{"formula": "ScCuSi", "sg": "Pnma", "xc": "vdW-DF-cx", "remark": "doubtful: it includes the strain energy of another functional's geometry", "heat of formation [eV per atom]": -0.7}
{"formula": "Co3Ga", "sg": "I4/mmm", "xc": "PBEsol", "heat of formation [eV per atom]": -0.1}
{"formula": "B2 MnRh", "xc": "SCAN+rVV10", "heat of formation [eV per atom]": -0.4}
{"formula": "CrTi2HfC4", "sg": "Cm", "xc": "PBEsol", "heat of formation [eV per atom]": -0.6}
{"formula": "LaCuSi", "sg": "P63/mmc", "xc": "HSE06", "heat of formation [eV per atom]": -0.7}
{"formula": "AuCu3", "sg": "I4/mmm", "xc": "PBEsol", "heat of formation [eV per atom]": 0.0, "experimental value": "AuCu3 (Pm-3m): formation enthalpy = -29 kJ/mol (320 K)"}
{"formula": "TaNbMn2Ni4", "sg": "P4/mmm", "case": "1 + 1 superlattice", "xc": "PBEsol", "heat of formation [eV per atom]": -0.2}
{"formula": "Ca2Pb4Te3Se3", "sg": "Pmmn", "case": "2 + 2 superlattice", "xc": "r2SCAN", "heat of formation [eV per atom]": -1.1}
{"formula": "FeNi2", "sg": "P-3m1", "xc": "AM05", "remark": "doubtful: it includes the strain energy of another functional's geometry", "heat of formation [eV per atom]": 0.0}
{"formula": "SrMg2As2", "sg": "I4/mmm", "xc": "r2SCAN", "heat of formation [eV per atom]": -1.0}
{"formula": "TaNb2WGa2", "sg": "P4mm", "case": "1 + 1 superlattice", "xc": "PET-OMat-S (machine-learned potential)", "heat of formation [eV per atom]": -0.1}
{"formula": "Y2InGaC2O2", "sg": "P3m1", "case": "2 + 2 superlattice", "xc": "r2SCAN", "heat of formation [eV per atom]": -1.5}
{"formula": "NbMo2Al", "sg": "P4/mmm", "xc": "RPA@r2SCAN", "heat of formation [eV per atom]": -0.1}
{"formula": "Ba2HFI2", "sg": "P-4m2", "case": "1 + 1 superlattice", "xc": "r2SCAN", "heat of formation [eV per atom]": -2.4}
{"formula": "LaCuAuGa2", "sg": "I-4m2", "xc": "HSE06", "heat of formation [eV per atom]": -0.6}
{"formula": "CdI2-type SiS2", "sg": "P-3m1", "xc": "RPA@r2SCAN", "heat of formation [eV per atom]": -0.8, "experimental value": "SiS2 (Ibam): formation enthalpy = -250.6 kJ/mol (298 K)"}
{"formula": "ZnHg2SSe2", "sg": "Cmc21", "xc": "PBEsol", "heat of formation [eV per atom]": -0.4}
{"formula": "Pd3Al", "sg": "Pm-3m", "xc": "LDA", "remark": "doubtful: it includes the strain energy of another functional's geometry", "heat of formation [eV per atom]": -0.6}
{"formula": "Y6HfTiO2", "sg": "P4/mmm", "case": "1 + 1 superlattice", "xc": "MACE-MPA-0 (machine-learned potential)", "heat of formation [eV per atom]": -1.1}
{"formula": "Sr2AgHgBi2", "sg": "P3m1", "case": "1 + 1 superlattice", "xc": "PET-MAD-S 1.6 (machine-learned potential)", "heat of formation [eV per atom]": -0.7}
{"formula": "CsLuTe2", "sg": "R-3m", "xc": "r2SCAN", "heat of formation [eV per atom]": -1.6}
{"formula": "SrPt3C", "sg": "P4mm", "xc": "HSE06", "heat of formation [eV per atom]": -0.3}
{"formula": "NdCo2In", "sg": "Pmma", "xc": "PBEsol", "remark": "doubtful: the run may have ended in a false, metastable or unconverged electronic or spin state", "heat of formation [eV per atom]": -0.2}
{"formula": "CrRuFeGa", "sg": "F-43m", "xc": "SevenNet-0 (machine-learned potential)", "heat of formation [eV per atom]": -0.2}
{"formula": "VCrB2", "sg": "Amm2", "case": "1 + 1 superlattice", "xc": "r2SCAN", "heat of formation [eV per atom]": -0.7}
{"formula": "LaCuAuGe2", "sg": "I-4m2", "xc": "HSE06", "heat of formation [eV per atom]": -0.7}
{"formula": "gamma-TiAl", "sg": "P4/mmm", "xc": "PBEsol", "heat of formation [eV per atom]": -0.4, "experimental value": "formation enthalpy = -0.377 eV per atom"}
{"formula": "CaScCuSe3", "sg": "P21/m", "xc": "PBEsol", "heat of formation [eV per atom]": -1.5}
{"formula": "Cd3Zn3Se2Te4", "sg": "Pm", "xc": "PBEsol", "heat of formation [eV per atom]": -0.4}
{"formula": "Sr2Fe2As2N", "sg": "C2/m", "xc": "r2SCAN", "heat of formation [eV per atom]": -0.7}
{"formula": "Nb2Co3Ge", "sg": "P63/mmc", "xc": "MACE-MPA-0 (machine-learned potential)", "heat of formation [eV per atom]": -0.3}
{"formula": "NaRhSe2", "sg": "R-3m", "xc": "RPA@r2SCAN", "heat of formation [eV per atom]": -0.8}